At the HSE06 level, ferric niobate (FeNbO<sub>4</sub>) (Pnc2, no. 30) (cell parameters taken from ScNbO<sub>4</sub>) shows a largest atomic spin magnetic moment of 4.231 μB.

According to GW (G0W0 from r²SCAN), Sc2YAl2N5 (R3m) has a calculated band gap of 1.1 eV.

At the HSE06 level, PbSn<sub>2</sub>Te<sub>3</sub> (P-3m1, no. 164) shows a calculated direct band gap of 0.424 eV.

At the PBEsol level, Cu<sub>3</sub>In<sub>3</sub>SiSe<sub>8</sub> (P-4, no. 81) shows an E<sub>f</sub> of -0.4 eV/atom.

According to PBEsol, Hf3ZrC2S2 (P3m1) has a resistivity ρ at 300 K of 13 μΩ cm.

According to r2SCAN, MgCd4S2Se3 (Imm2) has a calculated band gap of 1.5 eV.

According to PET-OMat-S (machine-learned potential), LiTlSSe (Cc, no. 9) has a mean atomic volume of 26 Å³ per atom.

According to AM05, K4SiGeAs4 (I222) has a calculated band gap of 0.9 eV.

According to MACE-MPA-0 (machine-learned potential), WNbMo<sub>3</sub> (R3m, no. 160) has a wavenumber of the lowest-lying optical phonon at the Brillouin zone centre (negative if imaginary) of 167.6 cm⁻¹.

According to PET-OMat-S (machine-learned potential), La6Sb2Se3S (C2) has an incompressibility of 62 GPa.

At the HSE06 level, RaBaSrSe<sub>3</sub> (C2/m, no. 12) shows an average bond length from Sr to its 6 closest atoms of 3.226 Å and an average bond length from Ba to its 6 closest atoms of 3.281 Å.

At the r2SCAN level, GeSi8C (R3m) (+1.5% biaxial strain in the (10-10) plane) shows a wavenumber of the lowest-lying optical phonon at the Brillouin zone centre (negative if imaginary) of 76.50 cm⁻¹.

At the Stillinger-Weber (force field) level, Hg<sub>2</sub>Zn<sub>2</sub>STe<sub>3</sub> (Pm, no. 6) (at p = 4 GPa) (remark: without LO-TO splitting) shows a top zone-centre optical mode of 418 cm⁻¹.

According to HSE06, Ca3ZnSn2 (P4/mmm) has an E<sub>f</sub> of -0.5 eV/atom.

According to PET-OMAD-S (machine-learned potential), kesterite-type Cu<sub>2</sub>ZnGeTe<sub>4</sub> has a mean atomic volume of 27 Å³ per atom.

According to HSE06, ordered ScP<sub>0.5</sub>Sb<sub>0.5</sub> (P4/mmm, no. 123) has a calculated band gap of 0.0 eV.

At the HSE06 level, MnFe2Al3 (P4/mmm) (remark: doubtful: it relaxed to a cell whose proportions differ from the given one's by over 8%) shows a stiffness matrix element C44 of 68.29 GPa and a largest atomic spin magnetic moment of 4.149 μB.

According to EAM (force field), Ti<sub>3</sub>MoWAl (I4/mmm, no. 139) (remark: doubtful: it relaxed to a cell whose proportions differ from the given one's by over 8%) has a wavenumber of the lowest-lying optical phonon at the Brillouin zone centre (negative if imaginary) of 95.88 cm⁻¹.

At the r²SCAN+SOC level, MnRh<sub>2</sub>Al<sub>3</sub> (P4/mmm, no. 123) shows a net spin moment of 0.4 μB per atom.

At the LDA level, RbScS<sub>2</sub>O<sub>8</sub> (P-3m1, no. 164) shows a calculated band gap of 4.3 eV.

At the PBEsol level, BaSr<sub>3</sub>N<sub>4</sub>Cl<sub>2</sub> (P1, no. 1) shows a v<sub>L</sub> (polycrystal) of 4.222 km s⁻¹, a v<sub>t</sub> (polycrystal) of 2.324 km s⁻¹ and a Debye temperature from elastic constants of 283.7 K.

At the PBEsol level, Fr<sub>2</sub>RbBiH<sub>2</sub>F<sub>4</sub> (I4/mmm, no. 139) (remark: without LO-TO splitting) shows a top zone-centre optical mode of 1240 cm⁻¹.

At the vdW-DF-cx level, CaAuAl6 (P4/mmm) shows a DOS near E<sub>F</sub> (about ±0.2 eV) of 0.184 states/eV per atom.

At the PBEsol level, InGaAl₄N₃P₃ (No. 8) shows a mean atomic volume of 16 Å³ per atom.

At the HSE06+D3 level, YClBr<sub>2</sub> (C2/m, no. 12) (ε<sub>biax</sub> = +2.25% in the (001) plane) shows a wavenumber of the lowest-lying optical phonon at the Brillouin zone centre (negative if imaginary) of 36.92 cm⁻¹.

At the PBEsol level, AgCu<sub>5</sub> (P4/mmm, no. 123) shows a DOS near E<sub>F</sub> (about ±0.2 eV) of 0.301 states/eV per atom.

At the r2SCAN level, HfTi3Ta4Ge4 (I4mm) shows an E<sub>f</sub> of -0.5 eV/atom.

At the MEAM (force field) level, molybdenum (Mo) (Im-3m, no. 229) shows a mean atomic volume of 16 Å³ per atom. Measurements on it find a volume of 15.57 Å³/atom (diffraction).

At the HSE06 level, RuPb<sub>2</sub> (I4/mcm, no. 140) (at p = 3 GPa) shows a wavenumber of the lowest-lying optical phonon at the Brillouin zone centre (negative if imaginary) of 65.67 cm⁻¹.

At the MACE-MPA-0 (machine-learned potential) level, Ga3AlN4 (R3m) shows a mean atomic volume of 11 Å³ per atom.

According to HSE06, TaCuAl (Imma) (remark: without LO-TO splitting) has a top zone-centre optical mode of 502 cm⁻¹.

According to r2SCAN, SrMgZn2HF7 (Amm2) has a calculated band gap of 4.3 eV.